CaTi₃S₆ (P3̄1m, #162)
functional: r2SCAN
average volume per atom: 21.1 Å³ per atom

AcGeBi (Cmcm, #63)
functional: r2SCAN+rVV10
average volume per atom: 30.7 Å³ per atom

GaTeCl (Pmn2₁, #31)
functional: r2SCAN+D4
average volume per atom: 30.7 Å³ per atom
observed: GaTeCl (Pnnm): volume = 28.80 Å³/atom (diffraction)

antifluorite Li₂Se (Fm3̄m, #225)
functional: HSE06
average volume per atom: 17.8 Å³ per atom
observed: volume = 18.05 Å³/atom (diffraction)

K₄Ti₃O₆F₄ (Fmm2, #42)
functional: r2SCAN+rVV10
average volume per atom: 13.3 Å³ per atom

Ta₂VSiC (Cmcm, #63)
functional: r2SCAN
average volume per atom: 13.4 Å³ per atom

ThRh₂Ge₂ (P4/nmm, #129)
functional: r2SCAN
average volume per atom: 18.2 Å³ per atom

NaLi₂Au₄ (I4/mmm, #139)
functional: r2SCAN
average volume per atom: 17.9 Å³ per atom

CaPdIn₂ (Cmcm, #63)
functional: r2SCAN
average volume per atom: 22.7 Å³ per atom

MgHgCr₂O₈ (C2/m, #12)
functional: r2SCAN+rVV10
average volume per atom: 13.2 Å³ per atom

ZnSiAs2 (Pna21)
functional: HSE06
average volume per atom: 21.7 Å³ per atom

Sn₄O(PO₄)₂ (P2₁, #4)
functional: r2SCAN+rVV10
average volume per atom: 15.4 Å³ per atom

Rb2WO3(TeO3) (R3m)
functional: r2SCAN
average volume per atom: 16.1 Å³ per atom

KMo₃O₉ (C2/m, #12)
functional: r2SCAN+rVV10
average volume per atom: 11.7 Å³ per atom

α-SnSe (Pnma, #62)
functional: vdW-DF3-opt2
average volume per atom: 27.0 Å³ per atom
observed: SnSe (Fm-3m): volume = 27.27 Å³/atom (diffraction)

InSnSeCl (Pmn2₁, #31)
functional: optB86b-vdW
average volume per atom: 27.6 Å³ per atom